First-principles data

Zr2Sn2S5Se3 (#156), pressure: 4 GPa by rev-vdW-DF2 → average volume per atom 21.7 A^3/atom
Pt4GeTe5 (#166), ε_biax = +2.4% in the (11-20) plane by DFT-r2SCAN → average volume per atom 22.6 A^3/atom
FeCoMn (Pnma), +2% uniaxial strain along [010] by HSE12s → average volume per atom 10.4 A^3/atom
C2HgN2Te2 (#64) by rev-vdW-DF2 → average volume per atom 24.2 A^3/atom
Pd2CuSn4 (#166) by DFT-HSE06 → average volume per atom 20.8 A^3/atom
La5InSe4 (#87) by PET-OMat-S (machine-learned potential) → average volume per atom 29.9 A^3/atom
BaCdSbF (P4/nmm) by DFT-PBEsol → average volume per atom 25.0 A^3/atom [expt.: volume = 25.53 Å³/atom (200 K, diffraction)]
Cs2AgBiBr6 (Fm-3m), at 1.5 GPa by PET-MAD-S 1.6 (machine-learned potential) → average volume per atom 34.4 A^3/atom
Sr4Al5Si (#38) by DFT-HSE06 → average volume per atom 29.3 A^3/atom
2H-TaTe2 by r2SCAN+D3(BJ) → average volume per atom 27.4 A^3/atom [expt.: TaTe2 (C2/m): volume = 26.32 Å³/atom (diffraction)]
Ba3Ge4 (#71), pressure: 4.5 GPa by DFT-PBEsol → average volume per atom 26.9 A^3/atom [expt.: Ba3Ge4 (Cmmm) at ambient pressure: volume = 31.12 Å³/atom (diffraction)]
CoRuF6 (P312) by DFT-PBEsol → average volume per atom 11.7 A^3/atom
In4PAsBiSb (#6) by DFT-r2SCAN → average volume per atom 31.8 A^3/atom
Ca2SbTaO6 (R-3), at 6 GPa by DFT-r2SCAN → average volume per atom 13.1 A^3/atom
CaZrPI (#160) by DFT-r2SCAN → average volume per atom 25.7 A^3/atom
CdSr2PtO5 (#71) by DFT-r2SCAN → average volume per atom 14.6 A^3/atom
LuNi4Ga2Al (R-3m) by DFT-r2SCAN → average volume per atom 13.7 A^3/atom
YZnPb2 (#129) by DFT-PBEsol → average volume per atom 24.1 A^3/atom
FeNi (#221) by DFT-PBEsol → average volume per atom 11.1 A^3/atom [expt.: FeNi (P4/mmm): volume = 11.49 Å³/atom (diffraction)]
AcRuCoO6 (P312) by DFT-PBEsol → average volume per atom 12.8 A^3/atom
Sc4PSeS2 (#74), Imma atomic arrangement with 46% mixed pairs by DFT-r2SCAN → average volume per atom 18.7 A^3/atom
Ru2NiAl2 (#107) by DFT-PBEsol → average volume per atom 12.7 A^3/atom
Cu7Ag (#187), ε_biax = +0.75% in the (10-10) plane by EAM (force field) → average volume per atom 12.7 A^3/atom
CsTlHg2Sb2 (P-3m1) by MACE-MPA-0+D3(BJ) (machine-learned potential) → average volume per atom 33.7 A^3/atom